DFT results

Task: estimate the PBE0 result for 2H-germanium carbide.
Answer: calculated smallest direct gap 4.713 eV

Q: What does GGA-PBEsol give for monoclinic PbSn2SiO8 (C2/m, monoclinic) (remark: doubtful: two programs disagree under PBEsol)?
A: The calculated smallest direct gap is 0.279 eV.

Q: What does GGA-PBEsol give for tetragonal InMn2AgTe4 (I-42m, tetragonal) (+0.75% (001) biaxial strain)?
A: The calculated smallest direct gap is 1.073 eV.

Task: estimate the HSE06 result for tetragonal AlTlCu2S4 (I-42m, tetragonal).
Answer: calculated smallest direct gap 0.964 eV and hole mass (harmonic mean over directions) 0.443 m_e

Q: What does vdW-DF-C09 give for rhombohedral ZnCd4Mg2S7 (R3m, rhombohedral) (at the lattice parameters of Mg2Cd4ZnSe7)?
A: The calculated smallest direct gap is 1.138 eV.

Task: estimate the r2SCANh result for rhombohedral PdSr2Se (R-3m, rhombohedral) (at the lattice parameters of Ba2PdSe).
Answer: calculated smallest direct gap 1.310 eV

Q: What does r2SCANh give for In6Al2Sb5As3 (Cm)?
A: The calculated smallest direct gap is 0.659 eV.

Q: What does RS-DDH give for Zn3MoO6 (R3) (+1% biaxial strain in the (0001) plane)?
A: The calculated smallest direct gap is 3.520 eV.

Q: What does GLLB-SC give for triclinic Ca4AsP11 (P1, triclinic) (+2% (100) biaxial strain)?
A: The calculated smallest direct gap is 2.193 eV.

Task: estimate the HSE06 result for wurtzite CdS (P63mc) (-1% uniaxial strain along [11-20]).
Answer: calculated smallest direct gap 1.966 eV
Experiment gives unstrained CdS (greenockite, P63mc) a band gap of 2.4 eV.

Task: estimate the LAK result for orthorhombic Al2GaInN4 (Amm2, orthorhombic) (-1% (001) biaxial strain).
Answer: calculated smallest direct gap 2.510 eV

Task: estimate the r2SCANh result for rhombohedral Sb2S2Se (R-3m, rhombohedral) (under 3 GPa).
Answer: calculated smallest direct gap 0.767 eV
Measurements on Sb2S2Se (alloy, Pnma) find a band gap of 1.42 eV (film, optical transmission).

Task: estimate the HSE06 result for monoclinic KSbSe2 (C2/c, monoclinic) (at the lattice parameters of KSbS2).
Answer: calculated smallest direct gap 1.615 eV

Q: What does HSE06 give for NaAlPH (P63mc) (at 5 GPa)?
A: The calculated smallest direct gap is 3.901 eV.

Q: What does HSE06 give for tetragonal AlGa2In2As5 (I-4m2, tetragonal) (-1.6% (001) biaxial strain)?
A: The calculated smallest direct gap is 1.126 eV, the energy relative to the unstrained cell is 4.293 meV/atom and the mean in-plane stress, positive in tension is -1.750 GPa.

Task: estimate the r²SCAN result for orthorhombic Ga5As3Se3 (Pmm2, orthorhombic) (at the lattice parameters of Ga5P3Se3).
Answer: calculated smallest direct gap 1.173 eV
In experiments on unstrained Ga2.5As1.5Se1.5 (alloy, sphalerite, F-43m), the band gap is 1.6 eV (conductivity and Hall vs temperature).

Task: estimate the r2SCAN+D3(BJ)+SOC result for Bi3GaSe6 (R3m) (remark: doubtful: the gap is so narrow that the bands may be crossed or inverted).
Answer: calculated smallest direct gap 0.100 eV

Task: estimate the MVS result for monoclinic GaInSe3 (P21/m, monoclinic).
Answer: calculated smallest direct gap 1.827 eV

Task: estimate the HSE06 result for tetragonal Ca2OSe (I-42d, tetragonal).
Answer: calculated smallest direct gap 3.891 eV

Q: What does DD-RSH-CAM give for rhombohedral Zr3N4 (zirconium(IV) nitride) (R-3m, rhombohedral) (-1.6% (0001) biaxial strain)?
A: The calculated smallest direct gap is 2.252 eV.
Experimentally, unstrained Zr3N4 (cubic Th3P4 type, I-43d) has a band gap of 1.6 eV (direct; spectroscopy combined with theory, soft X-ray spectroscopy).

Q: What does HSE06 give for Cs2Sn2Cl5I (Amm2) (+2% biaxial strain in the (001) plane, other dimensions held)?
A: The calculated smallest direct gap is 2.154 eV, the energy relative to the unstrained cell is 4.331 meV/atom and the mean in-plane stress, positive in tension is 0.849 GPa.

Task: estimate the HSE06 result for wurtzite cadmium selenide (-1% (11-20) biaxial strain).
Answer: calculated smallest direct gap 1.577 eV
Experimentally, unstrained CdSe (α, P63mc) has a band gap of 1.74 eV (298 K).

Q: What does r2SCAN+D4 give for monoclinic In4SbP3 (Cm, monoclinic)?
A: The calculated smallest direct gap is 0.186 eV.

Task: estimate the GW (G₀W₀@HSE06) result for tetragonal SnAl2Se (I-42d, tetragonal).
Answer: calculated smallest direct gap 1.918 eV